compound, symmetry, case, experiment, method, volume [Å³/atom]
Hf2Zr2CN3, C2/m, 2 + 2 superlattice, -, DFT (PBEsol), 11.8
Ba2Ag2BiAs, P-6m2, 1 + 1 superlattice, -, DFT (r2SCAN), 30.7
PdAuSn8, C222, -, -, DFT (r2SCAN), 24.8
InAlPSb, Pmm2, -, -, DFT (PBE), 28.0
SrEuTl4, P-6m2, 1 + 1 superlattice, -, DFT (PBEsol), 29.5
FeRuCo2Ni2, Pc, 2 + 2 superlattice, -, MACE-MPA-0 (machine-learned potential), 11.7
Ba4BiSb, P4/mmm, 2 + 2 superlattice, -, DFT (r2SCAN), 44.4
MnCoNi, I4mm, -, -, PET-OMat-S (machine-learned potential), 10.6
BaSrPt2Al2, Pmm2, 2 + 2 superlattice, -, PET-OMat-S (machine-learned potential), 26.4
HfNbVTiSi8, Cm, 1 + 1 superlattice, -, SevenNet-l3i5 (machine-learned potential), 14.8
CsRbSe, P4/mmm, 4 + 4 superlattice, -, PET-OMat-S (machine-learned potential), 48.0
vacancy-ordered double perovskite Cs2SnCl6, -, -, volume 30.97 Å³/atom (diffraction), DFT (PBE), 34.4
CdPbHg2Se4, P3m1, 2 + 2 superlattice, -, DFT (PBEsol), 31.0
zinc-blende GaSb, F-43m, -, -, PET-OMat-S (machine-learned potential), 30.0
HfZrO4, P-4m2, -, -, PET-OMAD-S (machine-learned potential), 11.0
CoRhNi2Cu2, Pmm2, 1 + 1 superlattice, -, DFT (PBE), 11.9
Zr4C2SeS, P-3m1, 2 + 2 superlattice, -, DFT (LDA), 15.2
NaAgIn2Se4, I-4, 1 + 1 superlattice, -, DFT (PBEsol), 28.7
Ti2PdPtGeSi, P-4m2, 2 + 2 superlattice, -, DFT (LDA), 16.5
NbWSSe3, Pmm2, -, -, r2SCAN+rVV10, 20.8
diamond cubic Si, Fd-3m, -, "volume 20.02 Å³/atom (300 K, diffraction)", DFT (LDA), 19.9
CoPtPdNi, Pmmm, -, -, EAM (force field), 12.9
TiAl, P-6m2, 1 + 1 superlattice, -, DFT (PBEsol), 16.2
TaWC2, P3m1, -, -, PET-OMat-S (machine-learned potential), 13.6
In2GaAlAs2P2, Pmm2, 2 + 2 superlattice, -, DFT (PBE), 24.9
Tl2AlGaSe2Te2, R3m, 1 + 1 superlattice, -, PBE+D3(BJ), 29.7
TiSe, Pnma, -, volume 17.56 Å³/atom (diffraction), DFT (PBEsol), 16.8
Mg3O2Se, P-3m1, -, -, DFT (PBEsol), 12.7
Al2AsP, P3m1, 2 + 2 superlattice, -, DFT (r2SCAN), 21.7
K2PtS2, Immm, -, volume 23.82 Å³/atom (diffraction), DFT (PBE), 25.0
GeS2, Ibam, -, GeS2 (I-42d): volume 22.88 Å³/atom (diffraction), MACE-MPA-0+D3(BJ) (machine-learned potential), 25.3
Pb2Sn2SeSTe2, Pm, 2 + 2 superlattice, -, MACE-MPA-0 (machine-learned potential), 31.2